DFT results

HSE06+D3 run on Sb2SSeTe (Cm, #8) finished: theoretical smallest direct gap = 0.665 eV
HISS+SOC run on ordered Ga0.75Al0.25P0.25As0.75 (P3m1, #156), (11-20) face, 5.9 Å slab finished: theoretical smallest direct gap = 1.804 eV
rVV10 run on WSSe (Pm, #6), two-dimensional (2D) nanosheet, 2 layers thick finished: theoretical smallest direct gap = 1.477 eV; vs measured: WSSe (alloy, P63/mmc): optical gap 1.77 eV (1 layer, micro-photoluminescence peak)
HISS run on CaYO2Cl (C2/m) finished: theoretical smallest direct gap = 6.292 eV
DFT-HSE06 run on ordered AlP0.6As0.2Sb0.2 (R3m, #160), (11-20) face, 6.0 Å slab finished: theoretical smallest direct gap = 0.622 eV
HISS+SOC run on BaMgS2 (Pnma, #62), (100) face, 3.6 Å slab finished: theoretical smallest direct gap = 3.638 eV
DFT-HSE06 run on Tl2ZnSnSe4 (I-42m, #121), (100) face, 4.0 Å slab finished: theoretical smallest direct gap = 1.598 eV
rMS-RPBEl run on ZrWMoS6 (Cm, #8), two-dimensional (2D) nanosheet, 2 layers thick finished: theoretical smallest direct gap = 0.544 eV
GW (G0W0@PBEsol) run on ordered In0.5Ga0.5S (P21/m, #11), (010) face, 7.3 Å slab finished: theoretical smallest direct gap = 3.463 eV
HSEsol run on BeTl2GeTe4 (I-42m, #121) finished: theoretical smallest direct gap = 0.865 eV, hole mass (harmonic mean over directions) = 0.497 m_e
HISS run on ScAgP2Se6 (P-31c, #163), two-dimensional (2D) nanosheet, 3 layers thick (remark: doubtful: the cell may not be fully relaxed) finished: theoretical smallest direct gap = 3.044 eV
DFT-HSE06 run on MgZrSb2 (P-3m1, #164), (10-10) face, 7.1 Å slab finished: theoretical smallest direct gap = 0.679 eV
r2SCAN+D3(BJ)-ATM run on Zn2In2O5 (R3m, #160) finished: theoretical smallest direct gap = 1.324 eV
DFT-HSE06 run on AgBS2, (001) surface slab, film thickness ~9 Å, plane indexed on the ordered lattice, O replacing the outermost S atoms finished: theoretical smallest direct gap = 3.072 eV
DFT-HSE06 run on Tl2PtCl5Br (I4mm, #107), (100) face, 6.9 Å slab finished: theoretical smallest direct gap = 3.044 eV
HISS run on ordered PtS0.75Se1.25 (Cm, #8) finished: theoretical smallest direct gap = 1.064 eV
DFT (LDA) run on Hf3Ti2S10 (C2/m), sheet, 2 layers finished: theoretical smallest direct gap = 0.405 eV
DFT-PBEsol run on BeHg3S4 (I-42m, #121), (100) face, 8.4 Å slab finished: theoretical smallest direct gap = 0.964 eV
HSEsol+SOC run on Hf2Pt3S7Se3 (Cm, #8), two-dimensional (2D) nanosheet, 2 layers thick finished: theoretical smallest direct gap = 1.374 eV
DFT-HSE06 run on BaScAgS2Se (Cmcm, #63) finished: theoretical smallest direct gap = 2.089 eV
DFT-HSE06 run on FrRb2TaTe4 (I-42m, #121), (001) face, 9.2 Å slab finished: theoretical smallest direct gap = 2.134 eV
HSE06@PBE run on tetragonal CsReO4 (I41/amd, #141), (001) face, 14.7 Å slab finished: theoretical smallest direct gap = 5.873 eV
DFT-HSE06 run on ScIrO4 (P21/c, #14), (001) face, 3.5 Å slab finished: theoretical smallest direct gap = 1.845 eV
DFT (LDA) run on Ca3PbH2 (Cmcm, #63), (110) face, 20.8 Å slab (remark: doubtful: the gap is so narrow that the bands may be crossed or inverted) finished: theoretical smallest direct gap = 0.065 eV
HSE06+D3 run on PdP2S6 (C2, #5), two-dimensional (2D) nanosheet, 1 monolayer finished: theoretical smallest direct gap = 1.787 eV, hole mass (harmonic mean over directions) = 0.566 m_e
r2SCAN+D3(BJ) run on Ca2CdI6 (C2/m), sheet, 1 layer finished: theoretical smallest direct gap = 3.420 eV
DFT (LDA) run on MgSiPAs, (010) surface slab, ~8 Å thick ({110} of the parent tetragonal lattice) finished: theoretical smallest direct gap = 0.884 eV
DFT-HSE06 run on CaAg2S2 (P-3m1, #164), (11-20) face, 6.2 Å slab finished: theoretical smallest direct gap = 1.991 eV
DFT-HSE06 run on BaAg2GeS4 (I222), (001) surface, 4.0 Å film finished: theoretical smallest direct gap = 3.167 eV
HISS run on ZrS2 (R-3m), sheet, 1 layer finished: theoretical smallest direct gap = 3.103 eV, hole mass (harmonic mean over directions) = 0.282 m_e
HISS run on CaCl2, (101) surface slab, roughly 14 Å in thickness, outermost Cl sites occupied by I finished: theoretical smallest direct gap = 5.312 eV
HSE12 run on HgZn2Te3 (I-4m2, #119), (100) face, 8.8 Å slab finished: theoretical smallest direct gap = 2.197 eV